LaPtSbO₆ [P312, no. 149], biaxially strained by -1.6% in the (101̄0) plane / HSE06+BSE (remark: doubtful) / binding energy of the lowest direct exciton 1.776 eV
V₂Mn₃CoSi₂ [R3m, no. 160] / SG4 / volume 10.9 Å³ per atom
PtCu₆Al [P6̄m2, no. 187] / r²SCAN / formation energy -0.16 eV per atom
SnNb₃Se₆Te₂ [P3m1, no. 156], at a pressure of 4.5 GPa / rev-vdW-DF2 / density of states within about 0.4 eV of the Fermi level 0.550 states/eV per atom
Cs₄CdAs₂ [R3̄m, no. 166] / PET-OMAD-S+D3(BJ) (machine-learned potential) / elastic constant C44 4.16 GPa / Poisson's ratio (Hill average) 0.324 / longitudinal speed of sound in a polycrystal 2.254 km/s / transverse speed of sound in a polycrystal 1.149 km/s / elastic Debye temperature 109.5 K
β-AgAlO₂, [010] axis strained uniaxially by +0.5% / HSE / calculated smallest direct gap 2.659 eV / median energy of the optical transitions 10.03 eV
Rb₂PdHg₂Cl₈ [C2/m, no. 12] / SCAN+rVV10 (remark: doubtful) / hole mass (harmonic mean over directions) 6.192 m_e
Ta3MoN2 [P3m1], +3% biaxial strain in the (0001) plane / PET-MAD-S 1.6 (machine-learned potential) / energy relative to the unstrained cell 23.73 meV/atom / mean in-plane stress, positive in tension 9.341 GPa
HfSiO₄ [F4̄3m, no. 216], [110] axis strained uniaxially by -2.4% / HSE / calculated smallest direct gap 6.231 eV
ZrCuAl [Imma, no. 74], [010] axis strained uniaxially by +3% / GGA-PBEsol / density of states within about 0.2 eV of the Fermi level 1.141 states/eV per atom / energy relative to the unstrained cell 8.763 meV/atom / uniaxial stress, positive in tension 5.753 GPa
PbMgS₂ [P3m1, no. 156], at a pressure of 2 GPa / GLLB-SC / calculated smallest direct gap 2.715 eV
Y2C3 [I-43d], at 16 GPa / r²SCAN / lattice constant a 7.966 Å / density 5.620 g/cm³ / mean distance to the nearest neighbour 1.767 Å / shortest distance from Y to its first shell of neighbours 2.427 Å / longest distance from Y to its first shell of neighbours 2.733 Å / change in volume -9.752 %; vs experimental value: Y2C3 (I-43d) at ambient pressure: a = 8.234 Å; Y2C3 (Pu2C3 type, I-43d): density 5.09 g/cm³ (X-ray density; prepared at 70 kbar, 1300 C, X-ray diffraction)
C₂H₅N₃O₃ [Cc, no. 9], at a pressure of 4 GPa / r2SCAN+D3(BJ) / lattice constant a 9.250 Å / lattice constant b 3.266 Å / lattice constant c 12.34 Å / density 2.135 g/cm³ / mean distance to the nearest neighbour 1.089 Å / shortest distance from O to its first shell of neighbours 1.027 Å; vs experimental value: C2H5N3O3 (Cc): a = 9.397, b = 3.673, c = 12.751 Å (single crystal, 77 K, single-crystal X-ray diffraction, on the paper's own axes)
Pd₂Pt₇AuAg [Cm, no. 8] / EAM (force field) / volume 15.1 Å³ per atom
Rb₃K₂AuSb₂ [R3̄m, no. 166] / PET-OMAD-S (machine-learned potential) (remark: without LO-TO splitting) / highest zone-center phonon 165 cm⁻¹
BaOsF6 [R-3m], at 10 GPa / r²SCAN / magnetic moment 0.25 μB per atom